RaFeO3 (R-3m); r2SCAN+U; mean atomic volume: 14.1 Å3/atom
L10 titanium aluminide; r²SCAN; mean atomic volume: 16.1 Å3/atom
Mn2Nb(CN)8 (P422); r²SCAN; mean atomic volume: 21.7 Å3/atom
bismuth oxide (Bi2O3) (Iba2); r2SCAN+rVV10; mean atomic volume: 17.0 Å3/atom; vs measured: Bi2O3 (P-421c): volume = 16.88 Å³/atom (diffraction)
gadolinium oxyhydride (GdHO) (Pnma); PBE; mean atomic volume: 13.3 Å3/atom
La2Nb2As2O3 (I4/mmm); r²SCAN; mean atomic volume: 18.3 Å3/atom
Ge2RuI6 (C2/m); r2SCAN+rVV10; mean atomic volume: 33.9 Å3/atom
aluminum nitride (AlN) (P4_2/mnm); r²SCAN; mean atomic volume: 10.8 Å3/atom; vs measured: AlN (P63mc): volume = 10.43 Å³/atom (diffraction)
Tm3NiGe3 (C2/c); PBE; mean atomic volume: 20.6 Å3/atom
KCu2Mg2V3O12 (C2/c); r²SCAN; mean atomic volume: 12.2 Å3/atom; vs measured: volume = 12.31 Å³/atom (diffraction)
K2P4O11 (C2); r²SCAN; mean atomic volume: 16.6 Å3/atom
CoAl2 (Fm-3m); r²SCAN; mean atomic volume: 14.7 Å3/atom
LiAg2DyCl6 (R3); r2SCAN+rVV10; mean atomic volume: 23.3 Å3/atom
CsC2N3 (P1); r2SCAN+rVV10; mean atomic volume: 17.3 Å3/atom
Li2FeO3 (C2/m); r2SCAN+U; mean atomic volume: 8.1 Å3/atom
KMgBr3 (R3m); HSE06; mean atomic volume: 34.1 Å3/atom
K2NaAlF6 (Fm-3m); r2SCAN+rVV10; mean atomic volume: 13.0 Å3/atom; vs measured: volume = 13.36 Å³/atom (diffraction)
Sr2MnO3F (I4mm); r²SCAN; mean atomic volume: 13.5 Å3/atom
dinickel phosphide (Ni2P) (Fm-3m); PBE; mean atomic volume: 12.1 Å3/atom; vs measured: Ni2P (P-62m): volume = 11.17 Å³/atom (diffraction)
TaRhSn (F-43m); r²SCAN; mean atomic volume: 19.4 Å3/atom
Hf2PdSb3 (P-4m2); r²SCAN; mean atomic volume: 22.1 Å3/atom
HfCoZnAl4 (P4/mmm); r²SCAN; mean atomic volume: 15.5 Å3/atom
Li2Gd3Mg13Ru2 (P4/mmm); r²SCAN; mean atomic volume: 22.1 Å3/atom
thallium bismuth selenide (TlBiSe2) (R-3m); r²SCAN; mean atomic volume: 30.2 Å3/atom